{"formula": "GdNi", "sg": "Cmcm", "experiment": "formation enthalpy -60.6 kJ/mol, or -0.314 eV/atom (powder, direct synthesis calorimetry)", "xc": "hybrid DFT (HSE06)", "formation energy [eV per atom]": -0.32}
{"formula": "rutile tin(IV) oxide", "sg": "P4_2/mnm", "experiment": "highest zone-centre phonon 782 cm⁻¹ (rutile, single crystal, B2g)", "xc": "DFT (r2SCAN)", "remark": "without LO-TO splitting", "highest zone-center phonon [cm⁻¹]": 764}
{"formula": "Cu12Sb4S13", "sg": "I-43m", "xc": "MS2", "magnetic moment [μB per atom]": 0.07}
{"formula": "A15 Nb3Au", "experiment": "volume 17.73 Å³/atom (diffraction)", "xc": "rVV10", "volume [Å³ per atom]": 18.4}